Calculated properties

Within DFT-HSE06, La2TaO5(OH) (P2_1/c, no. 14) is found to have a computed direct band gap of 5.69 eV, a bandgap calculated with spin–orbit coupling (SOC) of 5.68 eV, a density of 7.51 g/cc and an E_hull (compound itself excluded from the hull) of -1 meV atom⁻¹.
MgPdIn (F-43m, no. 216) was studied in DFT-r2SCAN, where its magnetization M equals 0.00 μB/atom.
Within an estimate of Ce³⁺'s light (r2SCAN+U ΔSCF and a learned potential's force constants, scaled to measurement), CaMgW2O8 (C2/m) is found to have an estimated photon energy of 5d → 4f emission from trivalent cerium of 3.11 eV.
Within r2SCAN+rVV10, Ni2GeAs (R-3m, no. 166) is found to have a volume per atom of 15.2 Å3/atom.
calcium ferrite-type MgAl2O4 (Pnma) was studied in DFT-HSE06, where its E_hull (compound itself excluded from the hull) equals 100 meV atom⁻¹.
Ti5NbC6 (C2/m, no. 12) was studied in DFT-r2SCAN, where its G-modulus equals 204 GPa and its E equals 490 GPa.
The (110) facet of SrCu2Si (Cmcm, no. 63) was studied in DFT-r2SCAN, where its surface energy σ equals 1.03 J m⁻².
Within DFT-r2SCAN, bismuth sesquioxide (R3, no. 146) is found to have a volume per atom of 18.0 Å3/atom. When Bi2O3 (P-421c) is measured, the volume is 16.91 Å³/atom (diffraction).
Within DFT-r2SCAN, the (110) facet of K2Sn2O3 (P4_2/nnm, no. 134) is found to have a surface energy σ of 0.53 J m⁻².
Rh2CuBi6 (Cm, no. 8) was studied in DFT-r2SCAN, where its volume per atom equals 25.7 Å3/atom.
Na4FeS4 (P-421c) was studied in r2SCAN+rVV10 (remark: the magnetic order is undecided), where its magnetization M equals 0.44 μB/atom.
NbGe2 (Pnma) was studied in DFT-r2SCAN, where its formation energy equals -0.26 eV atom⁻¹. Experiment gives NbGe2 (P6222) a formation enthalpy of -20.8 kcal/mol (298 K).
Ca2GaSbO6 (R-3, no. 148) was studied in r2SCAN+rVV10, where its volume per atom equals 11.4 Å3/atom.
The (02-21) facet of NiCuSn2 (P-3m1, no. 164) (no spin) was studied in DFT-r2SCAN, where its surface energy σ equals 1.19 J m⁻².
UTiNi2H6 (Amm2, no. 38) was studied in DFT-r2SCAN, where its formation energy equals -0.30 eV atom⁻¹.
TlGa3(BO3)4 (R-3c, no. 167) was studied in r2SCAN+rVV10, where its magnetization M equals 0.00 μB/atom.
Cr2B9P13 (R3m, no. 160) was studied in DFT-HSE06, where its magnetization M equals 0.00 μB/atom.
GdCuGe24Si32BP5 (P1, no. 1) was studied in DFT-r2SCAN, where its formation energy equals 0.03 eV atom⁻¹.
CoRuAlSi (Pmmm, no. 47) was studied in DFT-r2SCAN, where its bulk modulus B equals 228 GPa.
Within HSE06 (on a learned potential's structures, which DFT didn't relax again where its forces were small, with any size correction from that potential's own relaxations, and in HSE06's lattice), Sr4Pb4FeAl3V4O24 (P-43m, no. 215) (ion: O, by: vacancy, directions: 3) (remark: here with no correction for the supercell's size) is found to have a HSE06 migration energy for three-dimensional vacancy-mediated O diffusion of 0.31 eV.
The (100) surface of Mg6Rh5Au (Cmmm) was studied in DFT-r2SCAN, where its surface energy σ equals 1.61 J m⁻².
Th3P4-type Th3As4 was studied in DFT (LDA), where its area-weighted mean surface energy from the Wulff construction equals 1.38 J m⁻², its flatness of the minimum-surface-energy crystal shape equals 1, its elongation of the equilibrium morphology equals 1, its Wadell sphericity of the Wulff polyhedron equals 0.99 and its E_form (5 nm NP) equals -1.111 eV atom⁻¹.
Within derived from HSE06, and from the study of doping limits (r2SCAN+rVV10, against HSE06's band edges), LiAl5Sb4Te2 (C2, no. 5) is found to have a width of the Fermi-level window between the doping limits of 0.63 eV.
Within r2SCAN+rVV10, Tm2CS (R-3m) is found to have a volume per atom of 17.7 Å3/atom.
TiSn2O6 (Pnn2, no. 34) was studied in DFT-HSE06, where its computed direct band gap equals 3.70 eV, its bandgap calculated with spin–orbit coupling (SOC) equals 3.70 eV, its density equals 6.12 g/cc and its E_hull (compound itself excluded from the hull) equals 26 meV atom⁻¹.
Within r2SCAN+rVV10, La3SiTe2 (C2/c, no. 15) is found to have a formation energy of -1.56 eV atom⁻¹.
Within DFT-r2SCAN, CsHf8Zr4N16 (R-3m, no. 166) is found to have a magnetization M of 0.00 μB/atom.
Within DFT-r2SCAN, Li2CaLuMgAlN4 (P2_1/m, no. 11) is found to have a computed energy band gap of 2.30 eV.
(NH4)4KMgZn6In2F21 (P1) was studied in DFT-HSE06, where its computed direct band gap equals 4.65 eV and its bandgap calculated with spin–orbit coupling (SOC) equals 4.56 eV.
Within DFT-r2SCAN, VZn (P4/nmm, no. 129) is found to have a bulk modulus B of 113 GPa.
Tb6Mg22Zr (R3m, no. 160) was studied in DFT-r2SCAN, where its volume per atom equals 24.9 Å3/atom.
Within DFT-r2SCAN, CoIr2B2 (R-3m, no. 166) is found to have a magnetization M of 0.24 μB/atom.